Simulation summary

We ran PBEsol on MnTiF6 [Fm-3m] (+1% uniaxial strain along [111]) and found that its magnetic moment is 0.62 Bohr magnetons per atom.
When the silver manganese gallium telluride AgMn2GaTe4 [I-42m, tetragonal] is calculated with HISS, the computed band gap is 2.52 eV.
When Cu2AlBSe4 [I-4, tetragonal] (+3% uniaxial strain along [001], other dimensions held) is calculated with LDA, the computed direct band gap is 1.092 eV.
We ran vdW-DF-cx on the calcium beryllium copper arsenide Ca3Be2Cu2As4 [P-3m1, trigonal] and found that its computed band gap is 0.00 eV.
We ran MACE-MPA-0 (machine-learned potential) on MgGa2S2Te2 [C2, monoclinic] and found that its ΔHf is -0.68 eV/atom.
We ran HSE12s on SrCa2Al [P4/mmm] and found that its DOS within ~0.2 eV of EF is 0.854 states/eV per atom, its mean magnitude of the group velocity on the Fermi surface is 4.313 10⁵ m/s, its Hill-averaged shear modulus GH is 14.23 GPa, its Hill-averaged Young's modulus is 34.65 GPa, its elastic tensor component C11 is 40.67 GPa and its elastic tensor component C12 is 5.41 GPa.
We ran r²SCAN on lithium chromium oxide [Cmcm, orthorhombic] and found that its maximum phonon frequency at Γ (simulation cell) is 680.1 1/cm and its maximum atom-resolved spin moment is 2.518 μ_B. Experiment gives LiCrO2 (R-3m) an ordered moment of 2.68 μB (for Cr, give or take 0.13).
When B5N2SbPAs [Cm, monoclinic] is calculated with GFN1-xTB (tight binding), the mean atomic volume is 10.4 Å^3/atom.
We ran HISS on the lithium cadmium gallium oxide LiCd2GaO4 [I-42m, tetragonal] and found that its computed band gap is 3.34 eV.
When the copper indium scandium oxide Cu2InScO4 [C2/m, monoclinic] is calculated with r2SCAN+rVV10, the computed direct band gap is 1.624 eV.
We ran HSE06+BSE on MgY2F8 [C2/m] (+1.5% uniaxial strain along [010]) and found that its electron–hole binding energy of the lowest direct excitonic state is 2.287 eV, its lowest bright exciton energy is 7.589 eV and its 589 nm refractive index with excitonic contributions included is 1.584.
When ZrW2S5Se [Cm] (at 4.5 GPa) is calculated with rVV10, the mean atomic volume is 19.1 Å^3/atom.
We ran optPBE-vdW on PdAl2 intermetallic [Fm-3m, cubic] (+1.2% biaxial strain in the (001) plane) (remark: without LO-TO splitting) and found that its maximum zone-center phonon frequency (no LO-TO splitting) is 275 1/cm.
When Ta4NbMo7 intermetallic [I4/mmm, tetragonal] is calculated with r²SCAN, the DOS within ~0.4 eV of EF is 0.606 states/eV per atom and the maximum phonon frequency at Γ (simulation cell) is 260.5 1/cm.
We ran PBEsol on MgPtAgIn intermetallic [F-43m, cubic] (on the lattice of MgPtCuIn) (remark: without LO-TO splitting) and found that its maximum zone-center phonon frequency (no LO-TO splitting) is 272 1/cm.
When dimanganese nitride [P63/mmc, hexagonal] (at 4 GPa) is calculated with PBEsol (remark: without LO-TO splitting), the maximum zone-center phonon frequency (no LO-TO splitting) is 621 1/cm.
When B2 CoAl [Pm-3m] (+1% biaxial strain in the (111) plane) is calculated with r²SCAN, the mean atomic volume is 11.4 Å^3/atom.
We ran PBEsol on PtRh intermetallic [Pmmn, orthorhombic] and found that its electron-phonon coupling parameter is 0.446 and its average distance an electron travels between collisions at 300 K is 5.480 nm.
We ran rev-vdW-DF2 on Sr2Rh intermetallic [Fm-3m, cubic] and found that its ΔHf is -0.14 eV/atom.
When Rb5NaO2Te [P4/mmm, tetragonal] is calculated with PBEsol (remark: doubtful), the low-frequency dielectric constant is 8.4.
We ran N12 on Hf2O [P-3m1] and found that its mean atomic volume is 14.9 Å^3/atom.
When Hf6N2O [P-31m, trigonal] (at 7.5 GPa) is calculated with HSE06, the DOS within ~0.2 eV of EF is 0.494 states/eV per atom.
When Rb3NaI4 [Cmmm] is calculated with PET-OMat-S (machine-learned potential) (remark: without LO-TO splitting), the maximum zone-center phonon frequency (no LO-TO splitting) is 98 1/cm.
When Ca4AsTe2Cl [I4/mmm, tetragonal] is calculated with AK13, the average high-frequency dielectric constant is 4.966 and the static refractive index n(0) averaged over directions is 2.228.